Computed values

formula; space group; system; functional; remark; result; experimental value
Cd₃MgSeTe₃; P3m1, no. 156; -; DFT (r2SCAN); -; formation enthalpy -0.72 eV/atom; -
C₁₈H₈N₄O₂; C2/m, no. 12; at 4 GPa; r2SCAN+D3(BJ); -; "unit cell dimension a 9.908 Å; b-axis lattice constant 15.59 Å; cell length c 3.435 Å; volumetric mass density 1.955 g/cc; mean nearest-neighbour distance 1.198 Å; shortest bond length from H to its first coordination sphere 1.080 Å"; C18H8N4O2 (C2/m): a = 10.591, b = 16.035, c = 3.802 Å (296 K, X-ray diffraction, on the paper's own axes)
RhCo2Pt2Al5; P4/mmm; -; hybrid DFT (HSE06); doubtful; V/N 13.2 Å3/atom; -
SrNbNO2; P4/mmm; -; DFT (PBEsol); -; V/N 13.0 Å3/atom; -
VW₃Si₈; Cmmm, no. 65; -; MACE-MPA-0 (machine-learned potential); -; V/N 13.4 Å3/atom; -
ZnCd₄STeSe₃; C2, no. 5; ε_[010] = +0.8%, uniaxial; PET-OMAD-S (machine-learned potential); -; V/N 27.4 Å3/atom; -
Rb2AgCuTe2; P-6m2; -; DFT (r2SCAN); -; V/N 33.0 Å3/atom; -
C4H5BrClN3; P-1; +4.5% biaxial strain in the (001) plane, other dimensions held; PET-OMAD-S+D3(BJ) (machine-learned potential); -; "energy difference ΔE with respect to the unstrained lattice 4.853 meV atom⁻¹; average in-plane stress (σxx + σyy)/2 (tensile > 0) 1.289 GPa"; -
TiS2; P63/mmc; -; vdW-DF2; -; incompressibility 38 GPa; TiS2 (P-3m1): bulk modulus 45.9 GPa (by x-ray diffraction under pressure)
Al4Ti3C6; R-3m; -; DFT (PBEsol); -; V/N 10.7 Å3/atom; -
In₃Te₄; R3̄m, no. 166; ε_[11̄00] = +1.6%, uniaxial; rVV10; -; V/N 32.6 Å3/atom; -
Zn₆S₅Se; R3m, no. 160; -; DFT (PBEsol); -; V/N 19.7 Å3/atom; -
CeAg₂N₂; P3̄m1, no. 164; (0001)-plane biaxial strain: +1.2%; DFT (r2SCAN); -; "density of states within about 0.2 eV of the Fermi energy 0.078 states/eV per atom; energy difference ΔE with respect to the unstrained lattice 2.230 meV atom⁻¹; average in-plane stress (σxx + σyy)/2 (tensile > 0) 2.248 GPa"; -
Nb₂SeS; Cm, no. 8; -; DFT (r2SCAN); -; formation enthalpy -0.86 eV/atom; -
AgCN; R3m; -0.5% biaxial strain in the (11-20) plane; mTASK; -; conduction-band effective mass 0.69 mₑ; -
stibnite Sb₂S₃; Pnma, no. 62; under biaxial strain of +1.5% in the (100) plane, other dimensions fixed; PBEsol+D3(BJ); -; calculated energy band gap 1.21 eV; unstrained Sb2S3 (stibnite, Pnma): band gap 1.72 eV
CaSrO₂; P3̄m1, no. 164; -; MACE-MPA-0 (machine-learned potential); -; V/N 15.9 Å3/atom; -
BiCs₃; P6₃/mmc, no. 194; -; DFT (r2SCAN); -; formation enthalpy -0.49 eV/atom; -
NiPt₆Ru; P4/mmm, no. 123; -; DFT (r2SCAN); -; incompressibility 240 GPa; -
stannite ZnCu₂GeTe₄; -; +3.38% shear, axes [001] and [100]; DFT (r2SCAN); -; calculated energy band gap 0.00 eV; -
AlZn₄Au₅; P4/mmm, no. 123; -; optB88-vdW; doubtful: it includes the strain energy of another functional's geometry; formation enthalpy -0.22 eV/atom; -
ScMgAg2Au3; C2; -; N12; -; calculated energy band gap 0.00 eV; -
Al₈Ga₄PtNiLa₂; I4/mmm, no. 139; -; DFT (PBEsol); -; incompressibility 99 GPa; -
WIn₆O₁₂; R3̄, no. 148; ε_[0001] = +3.6%, uniaxial; DFT (r2SCAN); -; average transverse strain -1.120 %; -